compound  symmetry  case  theory  result  experiment
magnesium sulfide (MgS)  Fm3̄m, #225  cell parameters taken from MgSe  PET-OMAD-S (machine-learned potential)  VRH shear modulus G 32.13 GPa; Young's modulus (Voigt–Reuss–Hill average) 76.90 GPa; single-crystal elastic constant C11 68.14 GPa; single-crystal elastic constant C12 29.29 GPa; single-crystal elastic constant C44 45.03 GPa; Poisson's ratio from the Hill-averaged bulk and shear moduli 0.197  -
Fe₅Mn intermetallic  P3̄m1, #164  -  MACE-MPA-0 (machine-learned potential)  VRH shear modulus G 65.33 GPa; Young's modulus (Voigt–Reuss–Hill average) 143.7 GPa; single-crystal elastic constant C11 196.6 GPa; single-crystal elastic constant C12 17.76 GPa; single-crystal elastic constant C13 -26.57 GPa; single-crystal elastic constant C33 217.2 GPa  -
ZrGeSi2O8  C2  -  rigid-ion Morse (force field)  VRH shear modulus G 12.40 GPa; Young's modulus (Voigt–Reuss–Hill average) 16.70 GPa; Poisson's ratio from the Hill-averaged bulk and shear moduli -0.327; polycrystalline P-wave velocity 2.580 km/s; vt (polycrystal) 2.037 km/s; Debye temperature (elastic) 255.4 K  -
Sc2InAlN4  Cmmm  -  r²SCAN+rVV10  VRH shear modulus G 151.3 GPa; Young's modulus (Voigt–Reuss–Hill average) 368.1 GPa; Poisson's ratio from the Hill-averaged bulk and shear moduli 0.216; polycrystalline P-wave velocity 8.748 km/s; vt (polycrystal) 5.265 km/s  -
Mn2CuAl  Pmmm  -  MACE-MPA-0 (machine-learned potential)  VRH shear modulus G 61.78 GPa; Young's modulus (Voigt–Reuss–Hill average) 159.9 GPa; Poisson's ratio from the Hill-averaged bulk and shear moduli 0.294; polycrystalline P-wave velocity 5.760 km/s; vt (polycrystal) 3.111 km/s; Debye temperature (elastic) 439.3 K  -
scandium aluminum oxide (ScAl₃O₆)  R3̄, #148  -  DFT-r2SCAN  VRH shear modulus G 123.5 GPa; Young's modulus (Voigt–Reuss–Hill average) 306.5 GPa; single-crystal elastic constant C11 447.5 GPa; single-crystal elastic constant C12 134.4 GPa; single-crystal elastic constant C13 75.44 GPa  -
wurtzite CdS  -  -  PET-OMat-S (machine-learned potential)  VRH shear modulus G 17.44 GPa; Young's modulus (Voigt–Reuss–Hill average) 47.16 GPa; single-crystal elastic constant C11 77.25 GPa; single-crystal elastic constant C12 44.07 GPa; single-crystal elastic constant C13 37.20 GPa; single-crystal elastic constant C33 85.89 GPa  shear modulus = 15 GPa (hexagonal, polycrystal, 293 K), Young's modulus = 45 GPa, C11 = 86.5 GPa, C12 = 54 GPa (greenockite, single crystal, 298 K), C13 = 51 GPa, C33 = 91.83 GPa (B4 (α-ZnS type), 300 K)
CaHgAsI  Pmm2, #25  -  DFT-PBEsol  VRH shear modulus G 4.35 GPa; Young's modulus (Voigt–Reuss–Hill average) 12.13 GPa  -
Mg3CdO4  Pm-3m  -  DFT-PBEsol  VRH shear modulus G 88.88 GPa; Young's modulus (Voigt–Reuss–Hill average) 223.4 GPa; single-crystal elastic constant C11 254.9 GPa; single-crystal elastic constant C12 102.4 GPa; single-crystal elastic constant C44 98.44 GPa  -
ordered In₀.₂₅Ga₀.₇₅N  P4̄m2, #115  -  PET-OMat-S+D3(BJ) (machine-learned potential)  VRH shear modulus G 89.18 GPa; Young's modulus (Voigt–Reuss–Hill average) 225.5 GPa; single-crystal elastic constant C11 305.4 GPa; single-crystal elastic constant C12 46.93 GPa; single-crystal elastic constant C13 124.0 GPa; single-crystal elastic constant C33 235.5 GPa  -
silver scandium platinum oxide (AgScPt₃O₈)  R3m, #160  -  MACE-MPA-0+D3(BJ) (machine-learned potential)  VRH shear modulus G 30.37 GPa; Young's modulus (Voigt–Reuss–Hill average) 85.18 GPa; single-crystal elastic constant C11 237.6 GPa; single-crystal elastic constant C12 143.5 GPa; single-crystal elastic constant C13 101.3 GPa; single-crystal elastic constant C33 173.1 GPa  -
rock-salt PbTe  Fm-3m  -  DFT-PBEsol  VRH shear modulus G 27.23 GPa; Young's modulus (Voigt–Reuss–Hill average) 67.94 GPa; Poisson's ratio from the Hill-averaged bulk and shear moduli 0.247; polycrystalline P-wave velocity 3.124 km/s; vt (polycrystal) 1.810 km/s  shear modulus = 23.1 GPa, Young's modulus = 56 GPa (cubic, polycrystal, 293 K), Poisson's ratio = 0.26, longitudinal speed of sound = 2900 m/s, or 2.9 km/s (NaCl type), transverse speed of sound = 1600 m/s (NaCl type)